Calculated properties

formula	space group	case	functional	remark	result	experimental value
CaLa2Se4	I-42d	-	PET-MAD-S 1.6 (machine-learned potential)	-	lowest q = 0 optical phonon frequency ν_opt (minus sign if imaginary) 68.32 cm⁻¹	-
Ti8C5	R-3m	+0.5% biaxial strain in the (11-20) plane	PET-OMat-S (machine-learned potential)	-	E_strain 0.701 meV atom⁻¹; mean in-plane stress (negative in compression) 1.792 GPa	-
TaNbCN	Pmm2	-	PET-OMat-S (machine-learned potential)	-	energy measured from that of the Cm ordering with an unlike-pair fraction of 75% -0.474 meV atom⁻¹	-
MgCaAl4O8	F-43m	-	MACE-MPA-0 (machine-learned potential)	-	volume per atom 10.4 Å³/atom	-
Hf4TaN5	I4/mmm	-	PET-MAD-S 1.6 (machine-learned potential)	-	K_0 239 GPa	-
Sr2CuTl2O6	Cmce	-1.6% uniaxial strain along [010]	GGA-PBEsol	-	maximum distance from Tl to its first-shell neighbors 2.103 Å; average strain perpendicular to the loading direction 0.511 %	-
ordered AlP0.25As0.75	R3m	-	GGA-PBEsol	-	K_0 76 GPa	-
YNbO4	P-4m2	at 20 GPa	vdW-DF	doubtful	direction-averaged hole mass m_h (harmonic mean) 1.347 m₀	-
AgZn2GaS4	Pmn21	-	GGA-PBE	doubtful: it includes the strain energy of another functional's geometry	formation enthalpy -0.65 eV/atom	-
rutile-type CoF2	-	-	r2SCAN+rVV10	-	calculated minimum direct band gap 1.792 eV	-
SnSi2Ge3	C222	+2% biaxial strain in the (001) plane	HSE06@PBE	-	calculated minimum direct band gap 0.676 eV	-
SnSe	-	atomically thin sheet	GGA-PBE	-	CBM depth below vacuum 3.31 eV	-
PdNi6AuIn4	Pmm2	+1.6% biaxial strain in the (001) plane	AM05	-	calculated band-gap energy 0.00 eV	-
Fe3Co2Ni	P4/mmm	-	WC	-	average DOS within approximately ±0.2 eV of the Fermi level 1.069 states/eV per atom; DOS spin polarization near E_F -71.81 %; maximum site-projected spin moment 2.774 μ_B	-
Li3As	P63/mmc	-	GGA-PBEsol	-	calculated band-gap energy 0.54 eV	-
VW2S5Se	-	sheet	GGA-PBE	-	average nearest-neighbour interatomic distance 2.401 Å; thickness between the outermost atoms 3.264 Å; a 3.208 Å; unit-cell edge length b 16.75 Å; V-site bond length averaged over the 6 nearest neighbours 2.409 Å	-
ordered Sn0.5Ge2.5C	P3m1	-	r²SCAN	doubtful: it includes the strain energy of another functional's geometry	formation enthalpy 0.55 eV/atom	-
Hf2MoN3	Immm	-	GGA-PBEsol	doubtful: it includes the strain energy of another functional's geometry	formation enthalpy -1.64 eV/atom	-
Na4FeO3	Cc	-1% uniaxial strain along [001]	r²SCAN	-	maximum site-projected spin moment 3.488 μ_B; E_strain 0.289 meV atom⁻¹; σ (uniaxial, tension positive) -0.620 GPa	-
NiSBr	Pmmn	-	rev-vdW-DF2	-	average DOS within approximately ±0.2 eV of the Fermi level 0.578 states/eV per atom	-
SbNbTe4	Imma	-	PET-OMAD-S (machine-learned potential)	-	K_0 24 GPa	-
perovskite CsCdF3	-	+3.6% uniaxial strain along [001]	PBEsol+D3(BJ)	-	E_strain 5.932 meV atom⁻¹; σ (uniaxial, tension positive) 3.111 GPa	-
La2YLuO6	Pm	-3.6% uniaxial strain along [010], other dimensions held	GGA-PBE	-	σ (uniaxial, tension positive) -7.703 GPa	-
Sb2SeTe2	-	sheet	GGA-PBE	-	ionization potential 4.89 eV	-
InF	-	sheet	GLLB-SC	-	direction-averaged hole mass m_h (harmonic mean) 0.674 m₀	-
Ta	Im-3m	-	MACE-MPA-0 (machine-learned potential)	-	volume per atom 18.3 Å³/atom	volume 18.06 Å³/atom (diffraction)
TiN	-	+2.4% biaxial strain in the (001) plane	GFN1-xTB (tight binding)	-	volume per atom 9.4 Å³/atom	unstrained TiN (Fm-3m): volume 9.49 Å³/atom (diffraction)
InAl2Sb3	I-4m2	-	DFT-LDA	-	G_VRH 26.94 GPa; isotropic Young's modulus in the Voigt–Reuss–Hill (VRH) scheme 69.07 GPa; single-crystal elastic constant C11 94.34 GPa; single-crystal elastic constant C12 24.24 GPa; single-crystal elastic constant C13 40.54 GPa	-
Cs2LiInCl6	P4/mmm	-1.6% biaxial strain in the (001) plane	GGA-PBEsol	-	a 5.058 Å; lattice parameter c 10.72 Å; density 3.635 g/cc; average nearest-neighbour interatomic distance 2.671 Å; minimum first-shell coordination distance d_min of In 2.420 Å; maximum distance from In to its first-shell neighbors 2.529 Å	-
ordered Ta1.5Nb0.5O5	Amm2	+1.5% uniaxial strain along [100], other dimensions held	GGA-PBEsol	-	calculated band-gap energy 2.60 eV	-
ordered Ga0.5Al0.5Sb	R3m	+2% biaxial strain in the (0001) plane	PET-MAD-S 1.6 (machine-learned potential)	-	lowest q = 0 optical phonon frequency ν_opt (minus sign if imaginary) 46.67 cm⁻¹	-
KLaTi2O6	I-42m	+3% biaxial strain in the (001) plane	HSE	-	calculated minimum direct band gap 3.265 eV	-